Computed values

- hexagonal Zr₂Mo₂C₃Si [P6₃mc], uniaxially strained by +0.75% along [1-100]: PET-MAD-S 1.6 (machine-learned potential) volume per atom 13.0 Å^3/atom
- orthorhombic LiSbO₂ [Pmma], (001) plane strained biaxially by +2%: DFT-LDA (remark: doubtful: it relaxed to a cell whose proportions differ from the given one's by over 8%) volume per atom 12.9 Å^3/atom
- SnPtS4 [C2/m]: DFT-LDA volume per atom 19.7 Å^3/atom
- CuAu-type In₀.₅Ga₀.₅P: r2SCAN+rVV10+SOC volume per atom 22.7 Å^3/atom
- rhombohedral ordered ZnS₀.₈Se₀.₂ [R3m]: Stillinger-Weber (force field) volume per atom 20.4 Å^3/atom
- cubic titanium telluride (TiTe) [F-43m]: SevenNet-0 (machine-learned potential) volume per atom 32.5 Å^3/atom [expt.: TiTe (P63/mmc): volume 20.34 Å³/atom (diffraction)]
- cubic ordered Sn₀.₁₂₅Si₀.₈₇₅ [P-43m]: r2SCAN meta-GGA volume per atom 21.8 Å^3/atom
- trigonal GaAlNP [P3m1], uniaxially strained by +2% along [0001]: PET-OMat-S (machine-learned potential) volume per atom 15.6 Å^3/atom
- rhombohedral cadmium hafnium oxide (CdHfO₃) [R32]: SevenNet-l3i5 (machine-learned potential) volume per atom 13.5 Å^3/atom
- CuBr-IV: optB88-vdW volume per atom 22.2 Å^3/atom [expt.: CuBr (F-43m): volume 23.03 Å³/atom (diffraction)]
- SrHfPt2 [Amm2]: DFT-LDA volume per atom 20.8 Å^3/atom
- monoclinic ordered Hf₀.₅Ti₀.₅O₂ [Cm], (010) plane strained biaxially by +3%: MACE-MPA-0 (machine-learned potential) volume per atom 14.1 Å^3/atom
- Ni4GeSi3 [Pm], +3% biaxial strain in the (001) plane: DFT (PBE) volume per atom 13.0 Å^3/atom
- B2 CoTi [Pm-3m]: DFT (PBEsol) volume per atom 12.7 Å^3/atom
- orthorhombic cadmium gallium tantalum arsenide (Cd₂GaTaAs₄) [Pmm2]: PET-OMat-S (machine-learned potential) volume per atom 27.0 Å^3/atom
- cubic BSb: DFT (PBEsol) volume per atom 17.9 Å^3/atom